tetragonal Co$_{4}$CuAg (P4/nmm), 2 + 2 superlattice by SevenNet-0 (machine-learned potential) (remark: doubtful: it relaxed to a cell whose proportions differ from the given one's by over 8%) → polycrystalline shear modulus in the Voigt-Reuss-Hill approximation 57.71 GPa, Young's modulus (Voigt–Reuss–Hill average) 154.4 GPa, ν$_{H}$ 0.338, polycrystalline P-wave velocity 5.017 km/s, polycrystalline transverse sound velocity 2.485 km/s, Debye temperature from elastic constants 362.1 K
4H-SnS2 (P63mc) by r2SCAN+D3(BJ) → cell volume per atom 23.0 Å^3/atom
trigonal Co$_{4}$PdPtNi$_{6}$ (P3m1), 1 + 1 superlattice by DFT (PBEsol) → formation energy per atom 0.07 eV per atom
orthorhombic HgGeBiSb (I2$_{1}$2$_{1}$2$_{1}$), 1 + 1 superlattice by OFR2 → computed band-gap energy 0.00 eV
monoclinic ordered PbMgSnTe$_{1.5}$Se$_{1.5}$ (Pm), 1 + 1 superlattice by DFT (PBEsol) → mean bond length at the Te site for 6-fold coordination 3.065 Å, mean bond length at the Se site for 6-fold coordination 3.049 Å
orthorhombic TaRh (Pmma) by vdW-DF3-opt2 → computed band-gap energy 0.00 eV [measured: TaRh (phase not stated): band gap = 0 eV (a metal, no gap)]
monoclinic CsAuCl$_{4}$ (C2/c) by DFT (r2SCAN) → formation energy per atom -1.15 eV per atom
BiSeCl (P63mc) by r2SCAN+D3(BJ) → mass density 6.025 g/cm^3, mean NN distance 2.866 Å, lattice constant a 4.099 Å, c lattice constant 12.25 Å, mean bond length at the Cl site for 3-fold coordination 2.935 Å
trigonal ordered TiSe$_{0.5}$S$_{0.5}$ (P-3m1), 2 + 2 superlattice by DFT (r2SCAN) → cell volume per atom 16.0 Å^3/atom
A15 Mo$_{3}$Si by hybrid DFT (HSE06) → formation energy per atom -0.34 eV per atom [measured: formation enthalpy = -122 kJ/mol (molten-electrolyte EMF)]
CsCdBr3 (P63/mmc) by DFT-LDA → cell volume per atom 31.8 Å^3/atom [measured: CsCdBr3 (P63mc): volume = 34.87 Å³/atom (293 K, diffraction)]
orthorhombic CuC$_{2}$N$_{3}$ (Cmcm) by r2SCAN+D3(BJ) → cell volume per atom 12.7 Å^3/atom
orthorhombic Ta$_{5}$V$_{5}$Cu$_{2}$ (Pmma), 2 + 2 superlattice by hybrid DFT (HSE06) → density of states N(E) averaged over approximately E$_{F}$ ± 0.4 eV 0.854 states/eV per atom
cubic Cr$_{3}$Au (Pm-3n) by DFT (PBEsol) → density of states N(E) averaged over approximately E$_{F}$ ± 0.4 eV 1.176 states/eV per atom
tetragonal LiPdCu$_{6}$ (P4/nmm), 2 + 2 superlattice by v2-sregTM → computed band-gap energy 0.00 eV
YZn2Ga2 (P4/nmm) by DFT (PBEsol) → formation energy per atom -0.47 eV per atom
orthorhombic NiPtAl$_{4}$ (Pmmn), 2 + 2 superlattice by DFT (PBEsol) → formation energy per atom -0.65 eV per atom
tetragonal YbNiPtAs$_{2}$ (P4/mmm), 2 + 2 superlattice by PET-OMat-S (machine-learned potential) (remark: doubtful: it relaxed to a cell whose proportions differ from the given one's by over 8%) → formation energy per atom -0.62 eV per atom
tetragonal RuIrNi$_{4}$Al$_{2}$C (P4mm), 1 + 1 superlattice by SCAN+rVV10 → cell volume per atom 11.4 Å^3/atom
trigonal ordered CdSe$_{0.5}$S$_{0.5}$ (P3m1), 1 + 1 superlattice by hybrid DFT (HSE06) → polycrystalline shear modulus in the Voigt-Reuss-Hill approximation 17.09 GPa, Young's modulus (Voigt–Reuss–Hill average) 46.43 GPa, ν$_{H}$ 0.359, polycrystalline P-wave velocity 3.892 km/s, polycrystalline transverse sound velocity 1.827 km/s, Debye temperature from elastic constants 203.5 K
Rh6FeIr (P-6m2), 1 + 1 superlattice by WC → density of states N(E) averaged over approximately E$_{F}$ ± 0.4 eV 1.221 states/eV per atom, spin polarization near the Fermi level 12.50 %, maximum spin magnetic moment on a single atom 3.102 μB
tetragonal Pt$_{4}$CoNi (P4/nmm) by optB88-vdW+SOC → computed band-gap energy 0.00 eV
orthorhombic Nb$_{3}$V$_{3}$Ru$_{2}$ (Amm2), 1 + 1 superlattice by OFR2 (remark: doubtful: it includes the strain energy of another functional's geometry) → formation energy per atom -0.19 eV per atom
trigonal ordered AgAl$_{0.5}$Ga$_{0.5}$O$_{2}$ (P-3m1), 3 + 3 superlattice by hybrid DFT (HSE06) → directional harmonic mean hole mass ⟨1/m$_{h}$*⟩⁻¹ 0.982 m₀
orthorhombic HgZn$_{2}$SeTe$_{2}$ (C222) by r2SCAN+SOC (remark: doubtful: it includes the strain energy of another functional's geometry) → formation energy per atom -0.36 eV per atom
rhombohedral Ta$_{3}$Nb$_{3}$GaPt (R-3), 2 + 2 superlattice by DFT (r2SCAN) → cell volume per atom 17.2 Å^3/atom
monoclinic Ti$_{2}$AgAu (P2/m), 4 + 4 superlattice by DFT (r2SCAN) → mean bond length at the Ag site for 12-fold coordination 2.894 Å, mean bond length at the Au site for 12-fold coordination 2.880 Å
monoclinic CaMgSn$_{2}$O$_{6}$ (C2/m), 2 + 2 superlattice by DFT (PBEsol) → formation energy per atom -2.16 eV per atom
scheelite-type CaMoO4 (I41/a) by BLYP → electron band mass 2.67 m₀
ZrSnS4 (I-4) by DFT (PBEsol) → mean electronic dielectric constant ε$_{∞}$ 6.125, n$_{avg}$ (long-wavelength limit, mean over directions) 2.475
tetragonal RuInSn (P4/mbm), 1 + 1 superlattice by SCAN → density of states N(E) averaged over approximately E$_{F}$ ± 0.4 eV 0.514 states/eV per atom
orthorhombic IrGa (Pnma) by LAK (remark: doubtful: it includes the strain energy of another functional's geometry) → formation energy per atom -0.36 eV per atom [measured: IrGa (Pm-3m): formation enthalpy = -86.6 kJ/mol (298 K, direct synthesis calorimetry)]